formula & symmetry & system & method & remark & result & observed \\
\hline
InGaAlP3 & P3m1 & +1.5% shear strain between [0001] and [11-20] & HSE06@PBE & - & calculated band gap 1.74 eV & - \\
pyrite-type silica & - & - & LDA & - & volume 7.2 Å³ per atom & SiO2 (P3221): volume = 12.55 Å³/atom (diffraction) \\
ordered PtGe0.5Si0.5 & Pmn21 & (001) in-plane biaxial strain of -3% & PBE & - & volume 15.7 Å³ per atom & - \\
Cd-In compound CdIn & Pmmn & (001) in-plane biaxial strain of -3% & PBE & - & density of states N(E) averaged over approximately EF ± 0.2 eV 0.422 states/eV per atom & - \\
ordered Ge0.5Si0.5O2 & Cc & (100) in-plane biaxial strain of +1% & r2SCAN & doubtful & mh* (harmonic average over directions) 7.981 m0 & - \\
nickel tin hydride (NiSnH3) & Cmcm & - & PBE+D3(BJ) & - & density of states N(E) averaged over approximately EF ± 0.2 eV 0.138 states/eV per atom & - \\
Fe-Co-Pd compound Fe2CoPd & P4/mmm & - & PBE & - & density of states N(E) averaged over approximately EF ± 0.2 eV 0.729 states/eV per atom; average vF 3.309 10⁵ m/s; degree of spin polarisation around EF -60.05 %; max. atomic spin moment ms 2.857 μ_B & - \\
indium monotelluride (InTe) & P63/mmc & - & PBE+D3(BJ) & - & incompressibility 23 GPa & InTe (I4/mcm): bulk modulus = 28.7 GPa (high-pressure diffraction) \\
Pb2BiVO6 & P4/mmm & at 6 GPa & PBEsol & not the ground state & degree of spin polarisation around EF 76.70 %; max. atomic spin moment ms 0.749 μ_B & - \\
Ge5Si & P3m1 & (11-20) in-plane biaxial strain of +2.25% & Tersoff (force field) & - & min. optical phonon freq. at Γ (imag. as negative) 93.12 1/cm & - \\
beryllium zinc oxide (Be3ZnO4) & Amm2 & [010] axis strained uniaxially by +1.5% & PBE & - & mh* (harmonic average over directions) 1.335 m0; E_strained − E_unstrained 1.284 meV/atom; uniaxial stress σ (positive in tension) 3.409 GPa & - \\
scandium gallium aluminum oxide (ScGaAl2O6) & R3 & - & MACE-MPA-0 (machine-learned potential) & - & volume 9.8 Å³ per atom & - \\